Calculated properties

r2SCAN meta-GGA run on Ca6GeO8 (space group #225) finished: mean atomic volume = 14 Å3/atom
r2SCAN+D4 run on Ga3AlTeSe3 (space group P3m1) finished: mean atomic volume = 26 Å3/atom
r2SCAN+D4 run on GeSe (space group #156) finished: mean atomic volume = 27 Å3/atom [experimental value: GeSe (Pnma): volume 22.57 Å³/atom (diffraction)]
r2SCAN meta-GGA run on Hg6TeO6F6 (space group #148) finished: mean atomic volume = 14 Å3/atom
r2SCAN meta-GGA run on Al6As4O15 (space group #2) finished: mean atomic volume = 13 Å3/atom
r2SCAN meta-GGA run on Hf5Sc2N8 (space group #71) finished: mean atomic volume = 12 Å3/atom
DFT (PBEsol) run on Zn3Zr (space group #194) finished: mean atomic volume = 16 Å3/atom
r2SCAN meta-GGA run on Ba3AlO4F (space group Pnma) finished: mean atomic volume = 17 Å3/atom
DFT (PBEsol) run on Al2NbTi (space group #123) finished: mean atomic volume = 16 Å3/atom
r2SCAN+U run on CoTiTa2O8 (space group C2/m) finished: mean atomic volume = 11 Å3/atom
r2SCAN+rVV10 run on P2S3 (space group Pnn2) finished: mean atomic volume = 23 Å3/atom
r2SCAN+rVV10 run on half-Heusler BiIrHf finished: mean atomic volume = 22 Å3/atom
r2SCAN meta-GGA run on W2CrFeN4 (space group #11) finished: mean atomic volume = 10 Å3/atom
r2SCAN meta-GGA run on Sn4AlGaRb2 (space group #4) finished: mean atomic volume = 31 Å3/atom
r2SCAN meta-GGA run on AlMo3Ge5 (space group #5), NSP calculation finished: mean atomic volume = 15 Å3/atom
r2SCAN0 run on HgSiO3 (space group #148) finished: mean atomic volume = 17 Å3/atom
r2SCAN+rVV10 run on In2Se3 (space group P63mc) finished: mean atomic volume = 26 Å3/atom [experimental value: In2Se3 (R-3m): volume 27.85 Å³/atom (diffraction)]
r2SCAN meta-GGA run on Ca2AsSe (space group #166) finished: mean atomic volume = 26 Å3/atom
r2SCAN meta-GGA run on HgSi4C4 (space group #156) finished: mean atomic volume = 12 Å3/atom
r2SCAN meta-GGA run on MoTaCN (space group #8) finished: mean atomic volume = 11 Å3/atom
HSE06 hybrid DFT run on HfCu2Te3 (space group #12) finished: mean atomic volume = 26 Å3/atom [experimental value: volume 24.42 Å³/atom (diffraction)]
r2SCAN meta-GGA run on β-Pd2As finished: mean atomic volume = 16 Å3/atom [experimental value: Pd2As (Cmc21): volume 14.98 Å³/atom (diffraction)]
r2SCAN meta-GGA run on AgPt9CsGeAs2 (space group #38) finished: mean atomic volume = 19 Å3/atom
r2SCAN+rVV10 run on HgTe (space group #164) finished: mean atomic volume = 34 Å3/atom [experimental value: HgTe (F-43m): volume 33.85 Å³/atom (diffraction)]